First-principles data

Experimentally, TbB2 (P6/mmm) has a volume of 12.20 Å³/atom (diffraction). LAK predicts that AlB2-type TbB2 has a volume of 12.5 Å3/atom.

DFT-PBEsol gives MnBaO3 (P63mc, no. 186) an ω_max(Γ) with LO-TO splitting of 678 1/cm.

Experimentally, EuS (Fm-3m) has a Debye temperature of 208 K (calorimetric, specific heat). HSEsol gives rock-salt EuS (Fm-3m) a Debye temperature of 286 K.

Experiment gives SbI3 (R-3) a formation enthalpy of -100 kJ/mol, or -0.26 eV per atom (at 298 K). RPBE gives rhombohedral SbI3 (remark: it relaxed far from the starting structure) an enthalpy of formation of -0.38 eV per atom.

SCAN gives LaSbS2Br2 (P21/c, no. 14) a lattice constant a of 8.788 Å, a lattice parameter b of 9.323 Å, a unit cell dimension c of 17.646 Å and an interaxial angle β of 104.21 degrees.

r2SCANh gives CaTa2O6 (Pnma) an optical dielectric constant of 4.33.

Experiment gives Ni2Ti4O (Fd-3m) a volume of 12.98 Å³/atom (diffraction). DFT-PBE predicts that Ni2Ti4O (Fd-3m, no. 227) has a volume of 13.0 Å3/atom.

In experiments on YB2 (P6/mmm), the volume is 12.12 Å³/atom (diffraction). MS2 predicts that AlB2-type YB2 (P6/mmm) has a volume of 12.0 Å3/atom.

Experiment gives Rh2FeSn (I4/mmm) a = 4.15, c = 6.912 Å (tetragonally distorted Heusler, 293 K). DFT-r2SCAN predicts that Rh2FeSn (I4/mmm) has a lattice constant a of 4.135 Å and a unit cell dimension c of 6.998 Å.

Experimentally, Mn2B (I4/mcm) has a volume of 9.29 Å³/atom (diffraction). DFT-PBEsol predicts that CuAl2-type Mn2B has a volume of 8.5 Å3/atom.

HSE06+D3 predicts that V4Ag11KO16 (Pbca, no. 61) has a calculated min. direct gap of 2.17 eV.

In experiments on CdO (Fm-3m), the formation enthalpy is -60.86 kcal/mol (cubic, 298 K). r2SCAN+D4 predicts that rock-salt CdO has an enthalpy of formation of -1.30 eV per atom.

In experiments on RuSr2O4 (I4/mmm), the shear modulus is 66.8 GPa (a Voigt average, at room temperature, from the elastic constants, on a single crystal), the C11 is 232 GPa (single crystal, 300 K, resonant ultrasound spectroscopy), the C12 is 128 GPa (single crystal, 4 K, pulse-echo ultrasound) and the C13 is 71 GPa (300 K, resonant ultrasound spectroscopy). rev-vdW-DF2 gives layered perovskite RuSr2O4 (I4/mmm, no. 139) an aggregate shear modulus of 66.5 GPa, an isotropic Young's modulus of 173 GPa, a Poisson's ratio (polycrystalline average) of 0.303, a single-crystal elastic constant C11 of 248 GPa, a single-crystal elastic constant C12 of 143 GPa and a single-crystal elastic constant C13 of 73.6 GPa.

RPBE predicts that HfPbO3 (Pbam, no. 55) has an enthalpy of formation of -2.35 eV per atom.

Experiment gives Rh3Ti (Pm-3m) a volume of 13.96 Å³/atom (diffraction). r2SCAN0 gives Rh3Ti (Pm-3m, no. 221) a volume of 13.6 Å3/atom.

Experiment gives V2O3 (R-3c) a bulk modulus of 167.82 GPa (α-Al2O3 type (trigonal), single crystal, 298 K, isothermal, Hill average, ultrasonic pulse). r2SCAN+D4 predicts that karelianite (V2O3) has a B_0 of 205 GPa.